Pd-Co-Pt-Ni compound Pd3CoPtNi5 (Pm), (001) plane strained biaxially by +3% / DFT-r2SCAN / magnetic moment per atom: 0.75 Bohr magnetons per atom
ilmenite-type ZnSnO3 (R-3), -0.5% uniaxial strain along [0001] / rigid-ion Morse (force field) / ΔE vs. the undeformed cell: 0.176 meV atom⁻¹ / axial stress under uniaxial loading (tensile positive): -1.009 GPa
Ta-Ti-W-Pt compound Ta3TiW2Pt2 (I4mm) / DFT-r2SCAN / volume per atom: 16.5 Å³ per atom
ordered TiS1.5Se0.5 (P3m1) / LDA (VWN) / density of states N(E) averaged over approximately EF ± 0.2 eV: 0.563 states/eV per atom
iron iridium nickel silicide (Fe2Ir5Ni2Si) (P4/mmm) / PET-OMat-S (machine-learned potential) / volume per atom: 13.1 Å³ per atom
vanadium selenide (V5Se4) (I4/m), at 8 GPa / DFT-r2SCAN / density of states N(E) averaged over approximately EF ± 0.2 eV: 0.627 states/eV per atom
cesium chromium selenide (CsCr5Se8) (C2/m), at 1 GPa / DFT-PBEsol / maximum spin magnetic moment on a single atom: 2.945 μB
C4O2S4 (P2_1/c) / HSE06+D3 / unit-cell parameter a: 4.047 Å / lattice constant b: 10.91 Å / lattice parameter c: 8.451 Å / calculated density: 1.922 g/cc / mean nearest-neighbour distance: 1.443 Å / lattice angle β of the conventional cell: 105.4 degrees [experiment: a = 3.932, b = 10.886, c = 8.3 Å (on the paper's own axes)]